NaC2S2 (C2/m)
functional: HSE
calculated lowest direct bandgap: 1.976 eV

Cs2N2Se (R-3m)
functional: BEEF-vdW
calculated lowest direct bandgap: 1.135 eV

AuBa2P (Fm-3m)
functional: HSE
calculated lowest direct bandgap: 1.325 eV

Ga2S2Te (Cc), +3% uniaxial strain along [100], other dimensions held
functional: evGW0@PBEsol
calculated lowest direct bandgap: 2.954 eV

Sr2GaSbO6 (I4/m)
functional: PBE0
calculated lowest direct bandgap: 3.958 eV

Cd3Mg3Se2Te4 (P3m1), under biaxial strain of +1% in the (0001) plane, other dimensions fixed
functional: RS-DDH
calculated lowest direct bandgap: 1.954 eV

BrCl2Cs (R-3m)
functional: GGA-PBEsol
calculated lowest direct bandgap: 2.636 eV

Ba6S2Se3Te (C2/m)
functional: B3LYP
calculated lowest direct bandgap: 3.146 eV

ordered Sn0.8Ge0.2S0.8Se1.2 (P3m1)
functional: HSE06+D3(BJ)
calculated lowest direct bandgap: 1.158 eV

AlCl7Se (P1), at p = 6 GPa
functional: DFT-LDA
calculated lowest direct bandgap: 2.723 eV

Ag2Br2Cl2Hg (C2), +1.12% shear deformation between [001] and [010]
functional: evGW@r2SCAN
calculated lowest direct bandgap: 3.588 eV

AuF6Rb (R-3)
functional: DFT-LDA
calculated lowest direct bandgap: 2.313 eV

MgIn2SnAs4 (I-42m), +1% biaxial strain in the (001) plane
functional: DFT-LDA
remark: doubtful: the gap is so narrow that the bands may be crossed or inverted
calculated lowest direct bandgap: 0.059 eV

MgHgZn2Se4 (R3m)
functional: mBJ
calculated lowest direct bandgap: 1.491 eV

t-O2Zr, +1% isotropic strain within the (100) plane
functional: HSE
calculated lowest direct bandgap: 5.765 eV
measured: O2Zr (tetragonal, P42/nmc): smallest direct gap = 5.87 eV (film, nanostructure, 5 nm layers in Al2O3 nanolaminate, Al2O3 absorption subtracted, optical transmission and reflection)

F6GaNaSn (P312)
functional: DD-RSH-CAM
calculated lowest direct bandgap: 7.503 eV

NaIn2ClBr2 (I4/mmm)
functional: evGW@r2SCAN
calculated lowest direct bandgap: 3.127 eV

ordered PbCdSe1.5Te0.5 (Pm)
functional: evGW0@r2SCAN
calculated lowest direct bandgap: 1.862 eV

BaMgSnSe4 (P4/nbm), on the lattice of BaMgTiSe4
functional: RS-DDH
calculated lowest direct bandgap: 3.020 eV

zincblende BN
functional: TPSS
calculated lowest direct bandgap: 9.244 eV
measured: BN (hexagonal (h-BN), P63/mmc): smallest direct gap = 6.45 eV (film, doped, 300 K, photocurrent excitation spectroscopy)

Ag2Se2SiTe (Cmc21)
functional: HISS+SOC
calculated lowest direct bandgap: 1.940 eV

Sc2AlN3 (Immm), +3.6% uniaxial strain along [010]
functional: AK13
calculated lowest direct bandgap: 2.351 eV

ordered Sn0.25Si0.75O2 (P2/m)
functional: GGA-PBEsol
calculated lowest direct bandgap: 2.982 eV

GeLu2MgO6 (R3), -1.2% isotropic strain within the (0001) plane
functional: TASK
calculated lowest direct bandgap: 6.485 eV

O4SbSc (P21/c)
functional: HSE12
calculated lowest direct bandgap: 4.529 eV

MoS4Sn (R3m)
functional: HSE06+D3(BJ)
calculated lowest direct bandgap: 1.514 eV
reciprocal of the direction-averaged inverse hole effective mass: 0.857 m₀

AlN (F-43m), under biaxial strain of +2% in the (001) plane, other dimensions fixed
functional: HSE
calculated lowest direct bandgap: 5.128 eV
measured: AlN (F-43m): smallest direct gap = 5.93 eV (film, spectroscopic ellipsometry)

Cd2MgSe3 (P-3m1), lattice parameters set to MgCd2S3 values
functional: GGA-PBEsol
remark: doubtful: the gap is so narrow that the bands may be crossed or inverted
calculated lowest direct bandgap: 0.893 eV

ordered Rb0.5K0.5MgSb (P4mm)
functional: DFT-LDA
calculated lowest direct bandgap: 1.073 eV

GaAl6BN8 (F-43m), at 1.5 GPa
functional: PBE0
calculated lowest direct bandgap: 5.215 eV

Br3Cl3Na2Te (Cm)
functional: HSE12
calculated lowest direct bandgap: 3.510 eV

Al2RuZr (F-43m)
functional: vdW-DF3-opt1
calculated lowest direct bandgap: 0.255 eV